DFT results

1. monoclinic MoCeO4Cl (Pc, No. 7): r²SCAN+D4 magnetic moment 0.00 μB/atom
2. cubic ytterbium titanate (Yb2Ti2O7) (Fd-3m, No. 227): HSE06+D3 magnetic moment 0.18 μB/atom
3. cubic Laves phase Zn2Zr: optB88-vdW magnetic moment 0.28 μB/atom [experiment: saturation moment per atom = 0.05667 μB (quoted from earlier work)]
4. cubic intermetallic CeSn3 (Pm-3m, No. 221): MS2 (remark: in its own antiferromagnetic order) magnetic moment 0.00 μB/atom
5. V2CAs MAX phase: RPBE magnetic moment 0.00 μB/atom
6. C14 Mn2Nb: r²SCAN+rVV10 (remark: in its own antiferromagnetic order) magnetic moment 0.00 μB/atom
7. inverse spinel cobalt gallate (Imma, No. 74): HSE06+D3 (remark: in its own antiferromagnetic order) magnetic moment 0.00 μB/atom
8. tetragonal cerium ruthenium silicide CeRu2Si2 (I4/mmm, No. 139): DFT (PBE) (remark: in its own antiferromagnetic order) magnetic moment 0.00 μB/atom
9. C15 Co2Sc: PBE0 magnetic moment 0.03 μB/atom
10. tetragonal dimanganese antimonide: PBE0 magnetic moment 0.31 μB/atom [experiment: saturation moment per atom = 0.633 μB]
11. orthorhombic perovskite sodium manganese trifluoride: vdW-DF3-opt2 (remark: in its own antiferromagnetic order) magnetic moment 0.00 μB/atom
12. orthorhombic europium indium phosphide Eu3In2P4 (Pnnm, No. 58): DFT (LDA) magnetic moment 2.32 μB/atom